Calculated properties

formula, space group, case, method, remark, result, observed
Si4C3Ge, P3m1, -, rev-vdW-DF2, -, lattice constant a 3.046 Å; lattice constant c 13.32 Å; density 3.429 g/cm³; mean distance to the nearest neighbour 1.956 Å, -
ScTaPd6, P4/mmm, +4.5% uniaxial strain along [001], PBEsol, -, lattice constant a 3.873 Å; lattice constant c 8.216 Å; density 11.65 g/cm³; mean distance to the nearest neighbour 2.738 Å; shortest distance from Sc to its first shell of neighbours 2.738 Å; longest distance from Sc to its first shell of neighbours 2.873 Å, -
LaAlO3, Imma, +3.6% biaxial strain in the (001) plane, r2SCAN, -, lattice constant a 5.548 Å; lattice constant b 7.838 Å; lattice constant c 5.279 Å; density 6.189 g/cm³; mean distance to the nearest neighbour 2.038 Å; shortest distance from O to its first shell of neighbours 1.923 Å, "unstrained LaAlO3 (rhombohedral perovskite, R-3c): density = 6.51 g/cm³"
Mg3Se2Te, P3m1, -, PBEsol, -, lattice constant a 4.331 Å; lattice constant c 20.97 Å; density 3.496 g/cm³; mean distance to the nearest neighbour 2.604 Å; shortest distance from Mg to its first shell of neighbours 2.573 Å; longest distance from Mg to its first shell of neighbours 2.794 Å, -
DyPdBi, F-43m, -, PBE, not the ground state, lattice constant a 6.775 Å; density 10.21 g/cm³; mean distance to the nearest neighbour 2.934 Å, "a = 6.634 Å (300 K, powder X-ray diffraction)"
Fe9Au2Zn, Pmmm, -, PBE, -, lattice constant a 4.727 Å; lattice constant b 4.729 Å; lattice constant c 14.18 Å, -
MoReS4, P-3m1, -, PBE+D3(BJ), -, lattice constant a 3.138 Å; lattice constant c 23.88 Å; density 6.693 g/cm³; mean distance to the nearest neighbour 2.395 Å; shortest distance from Re to its first shell of neighbours 2.382 Å; longest distance from Re to its first shell of neighbours 2.414 Å, -
RuCo2Ni2Si10, R-3m, -2% biaxial strain in the (0001) plane, PBEsol, -, lattice constant a 3.697 Å; lattice constant c 48.46 Å; density 5.359 g/cm³; mean distance to the nearest neighbour 2.279 Å; shortest distance from Co to its first shell of neighbours 2.254 Å; longest distance from Co to its first shell of neighbours 2.304 Å, -
Li2Ni3SbO8, R-3m, +4.5% biaxial strain in the (0001) plane, PBEsol, -, lattice constant a 6.041 Å; lattice constant c 14.17 Å; density 4.892 g/cm³; mean distance to the nearest neighbour 1.990 Å; shortest distance from Sb to its first shell of neighbours 2.010 Å; longest distance from Sb to its first shell of neighbours 2.010 Å, -
ordered Ge0.5Si0.5O2, P21, -3% uniaxial strain along [100], PBEsol, -, lattice constant a 4.849 Å; lattice constant b 5.041 Å; lattice constant c 7.045 Å; density 3.176 g/cm³; mean distance to the nearest neighbour 1.666 Å; shortest distance from O to its first shell of neighbours 1.618 Å, -
Ag2PbP2O7, P-1, -2% uniaxial strain along [100], PBEsol, -, lattice constant a 5.178 Å; lattice constant b 6.803 Å; lattice constant c 10.32 Å; density 6.082 g/cm³; mean distance to the nearest neighbour 1.729 Å; shortest distance from O to its first shell of neighbours 1.514 Å, "Ag2PbP2O7 (P-1): a = 5.502, b = 7.008, c = 10.018 Å (diffraction, on the paper's own axes)"
low-temperature argyrodite Ag8SnSe6, -, -, PBE, -, lattice constant a 8.099 Å; lattice constant b 7.929 Å; lattice constant c 11.23 Å; density 6.699 g/cm³; mean distance to the nearest neighbour 2.607 Å; shortest distance from Se to its first shell of neighbours 2.552 Å, "a = 7.917, b = 7.822, c = 11.045 Å (diffraction, on the paper's own axes), density = 7.072 g/cm³ (orthorhombic, X-ray density)"